Calculated properties

Within HSE06, BaMg2Bi2 (space group No. 164) is found to have a theoretical smallest direct gap of 1.12 eV, a theoretical energy gap including spin-orbit interaction of 0.48 eV and a theoretical minimum vertical band gap in the presence of SOC of 0.48 eV.

Na6OTe2 (space group No. 164) was studied in HSE06, where its theoretical smallest direct gap equals 2.41 eV, its theoretical energy gap including spin-orbit interaction equals 2.18 eV and its theoretical minimum vertical band gap in the presence of SOC equals 2.22 eV.

TlIrH2Cl8 (space group No. 2) was studied in HSE06, where its theoretical smallest direct gap equals 2.12 eV, its theoretical energy gap including spin-orbit interaction equals 1.98 eV and its theoretical minimum vertical band gap in the presence of SOC equals 2.05 eV.

Li5InO4 (space group P2/m) was studied in HSE06, where its theoretical smallest direct gap equals 5.19 eV and its theoretical energy gap including spin-orbit interaction equals 4.99 eV.

suolunite (Ca2Si2O5(OH)2·H2O) was studied in HSE06, where its theoretical smallest direct gap equals 7.07 eV and its theoretical energy gap including spin-orbit interaction equals 7.07 eV.

Within HSE06, ZnSeO4 (space group No. 82) is found to have a theoretical smallest direct gap of 5.79 eV and a theoretical energy gap including spin-orbit interaction of 5.31 eV.

Within HSE06, scheelite-type CaWO4 is found to have a theoretical smallest direct gap of 5.71 eV, a theoretical energy gap including spin-orbit interaction of 5.67 eV and a theoretical minimum vertical band gap in the presence of SOC of 5.67 eV.

CdIn2SnBr6 (space group No. 99) was studied in HSE06, where its theoretical smallest direct gap equals 2.58 eV, its theoretical energy gap including spin-orbit interaction equals 1.63 eV and its theoretical minimum vertical band gap in the presence of SOC equals 2.51 eV.

KAcCdSe3 (space group No. 11) was studied in r2SCAN+rVV10, where its theoretical smallest direct gap equals 2.33 eV and its theoretical energy gap including spin-orbit interaction equals 2.20 eV.

Within r2SCAN+rVV10, Rb3Y3ZrTe8 (space group No. 166) is found to have a theoretical smallest direct gap of 1.03 eV and a theoretical energy gap including spin-orbit interaction of 0.74 eV.

In the lab, AgF2 (alpha-AgF2, Pbca) shows a band gap of 2.2 eV (ceramic, spectroscopic ellipsometry). Within r2SCAN, AgF2 (space group No. 64) is found to have a theoretical smallest direct gap of 0.97 eV.

K2Li2SnTe4 (space group No. 42) was studied in HSE06, where its theoretical smallest direct gap equals 1.93 eV, its theoretical energy gap including spin-orbit interaction equals 1.56 eV and its theoretical minimum vertical band gap in the presence of SOC equals 1.82 eV.

Within HSE06, Cs3Hg2PdF9 (space group No. 164) is found to have a theoretical smallest direct gap of 2.87 eV.

C16H13BrO2S (space group P-1) was studied in HSE06, where its theoretical smallest direct gap equals 3.40 eV and its theoretical energy gap including spin-orbit interaction equals 3.40 eV.

MgAuF5 (space group No. 2) was studied in HSE06, where its theoretical smallest direct gap equals 4.52 eV, its theoretical energy gap including spin-orbit interaction equals 4.46 eV and its theoretical minimum vertical band gap in the presence of SOC equals 4.53 eV.

Within HSE06, AgBiNpS4 (space group No. 74) is found to have a theoretical smallest direct gap of 1.71 eV.

KPH4 (space group No. 63) was studied in HSE06, where its theoretical smallest direct gap equals 3.39 eV and its theoretical energy gap including spin-orbit interaction equals 3.14 eV.

Within HSE06, C30H26Cu3N4O10 (space group No. 2) is found to have a theoretical smallest direct gap of 2.14 eV.

La4PdO7 (space group No. 12) was studied in HSE06, where its theoretical smallest direct gap equals 2.51 eV and its theoretical energy gap including spin-orbit interaction equals 2.18 eV.

RbTlIrCl6 (space group No. 149) was studied in HSE06, where its theoretical smallest direct gap equals 0.76 eV.

Ba2CaSbO6 (space group No. 148) was studied in HSE06, where its theoretical smallest direct gap equals 0.44 eV.

Within HSE06, CsIrNbO6 (space group Imma) is found to have a theoretical smallest direct gap of 1.39 eV.

NaMnF4 (space group No. 14) was studied in HSE06, where its theoretical smallest direct gap equals 3.94 eV.

Cs3PbF6 (space group No. 14) was studied in r2SCAN, where its theoretical smallest direct gap equals 0.62 eV and its theoretical energy gap including spin-orbit interaction equals 0.62 eV.